{"formula": "Tl3Ag2BiTe4", "sg": "No. 12", "xc": "hybrid DFT (HSE06)", "theoretical band gap [eV]": 0.84}
{"formula": "KAlBr4", "sg": "I41/a", "xc": "r²SCAN+rVV10", "theoretical band gap [eV]": 4.67}
{"formula": "wurtzite gallium(III) antimonide", "experimental value": "GaSb (P63mc): band gap 0.84 eV (nanostructure, monochromated valence EELS onset)", "xc": "hybrid DFT (HSE06)", "theoretical band gap [eV]": 0.74}
{"formula": "NaMg2PdPt2", "sg": "No. 123", "xc": "DFT (r2SCAN)", "theoretical band gap [eV]": 0.00}
{"formula": "Si2O(PO4)2", "sg": "No. 148", "xc": "DFT (r2SCAN)", "theoretical band gap [eV]": 5.84}
{"formula": "ScCl3 (scandium trichloride)", "sg": "No. 148", "xc": "hybrid DFT (HSE06)", "theoretical band gap [eV]": 5.23}
{"formula": "KVWO6", "sg": "No. 8", "xc": "hybrid DFT (HSE06)", "theoretical band gap [eV]": 4.47}
{"formula": "LaVO4", "sg": "P21/c", "experimental value": "band gap 3.5 eV (monoclinic monazite, powder)", "xc": "hybrid DFT (HSE06)", "theoretical band gap [eV]": 5.15}
{"formula": "ZrBr2", "sg": "P63/mmc", "xc": "hybrid DFT (HSE06)", "theoretical band gap [eV]": 1.03}
{"formula": "Ag(NH3)Br", "sg": "No. 11", "xc": "hybrid DFT (HSE06)", "theoretical band gap [eV]": 3.59}
{"formula": "delafossite silver gallate", "sg": "No. 166", "experimental value": "band gap 2.38 eV (α, delafossite)", "xc": "hybrid DFT (HSE06)", "theoretical band gap [eV]": 2.03}
{"formula": "CsRbSnF4", "sg": "No. 62", "xc": "hybrid DFT (HSE06)", "theoretical band gap [eV]": 2.24}
{"formula": "CaAgCl3", "sg": "No. 167", "xc": "hybrid DFT (HSE06)", "theoretical band gap [eV]": 4.96}
{"formula": "NbAs (niobium monoarsenide)", "sg": "No. 225", "case": "nonmagnetic calculation", "experimental value": "NbAs (I41md): band gap 0 eV (metallic, no gap)", "xc": "DFT (r2SCAN)", "theoretical band gap [eV]": 0.00}
{"formula": "ZnGa2AsP2H3Se", "sg": "P21", "xc": "hybrid DFT (HSE06)", "theoretical band gap [eV]": 2.72}
{"formula": "Rb2PtH3I3", "sg": "No. 157", "xc": "an optimally tuned hybrid with spin-orbit coupling", "theoretical band gap [eV]": 5.18}
{"formula": "VMnGe", "sg": "No. 216", "xc": "DFT (r2SCAN)", "theoretical band gap [eV]": 0.00}
{"formula": "ZnSb2", "sg": "P42/ncm", "xc": "hybrid DFT (HSE06)", "theoretical band gap [eV]": 0.00}
{"formula": "K3Cu3P2", "sg": "No. 166", "xc": "an optimally tuned hybrid with spin-orbit coupling", "theoretical band gap [eV]": 2.30}
{"formula": "NaGa2Ge2", "sg": "No. 164", "xc": "DFT-PBE", "theoretical band gap [eV]": 0.00}
{"formula": "Li3Cu2In5O10", "sg": "No. 160", "xc": "DFT (r2SCAN)", "theoretical band gap [eV]": 0.00}
{"formula": "Pb3Sb2Te6", "sg": "P2/m", "xc": "hybrid DFT (HSE06)", "theoretical band gap [eV]": 0.66}
{"formula": "K2Sn2O3", "sg": "I213", "xc": "hybrid DFT (HSE06)", "theoretical band gap [eV]": 1.74}
{"formula": "Na2Ca3AuSb3", "sg": "No. 38", "xc": "hybrid DFT (HSE06)", "theoretical band gap [eV]": 1.00}